First-principles data

cubic Hf3N4 (I-43d), (211) surface by DFT-r2SCAN (remark: may be polar) -> surface energy γ 2.21 J/m²
Nb6Ni16Ge3As4 (R-3m), interstitial C by DFT-r2SCAN -> binding energy for single-C insertion -0.38 eV, ΔV_rel(C_i) -0.1 Å^3, net cell magnetic moment change ΔM for one added C atom 0.00 μB
TiGeO4 (Pmma) by r2SCAN+U -> magnetic moment per atom 0.00 μB per atom
Bi2Ni2Co6Sn11Te11 (P-1) by DFT-r2SCAN (remark: the magnetic order is undecided) -> maximum magnetic moment on an individual atom 0.21 μB, magnetization 0.00 T, spin polarization ratio at the Fermi energy (absolute value) 0.00 %, energy gain of the FM state over the most stable alternative spin configuration -2 meV per magnetic atom
RbAg2Te2 (P21/m) by r2SCAN+rVV10 -> minimum swap energy ΔE_swap over pairs of unlike atoms 1.08 eV
Ag2Ta4O11 (R-3c) by DFT-HSE06 -> theoretical minimum vertical gap between the valence and conduction bands 4.22 eV, theoretical fundamental gap including spin–orbit effects 4.12 eV, density 9.00 g/cc, energy relative to competing phases -18 meV per atom; vs measured: band gap 3.9 eV (powder)
NaSrSb (P-62m) by the study of doping limits (r2SCAN, against HSE06's band edges) -> E_CBM − E_pin for n-type doping -0.40 eV
Ba5Ru6O24 (P-1) by r2SCAN, with faces that a learned potential relaxed and DFT didn't -> E_form of a 5 nm particle from MLFF-relaxed slabs not re-relaxed in DFT -1.588 eV/atom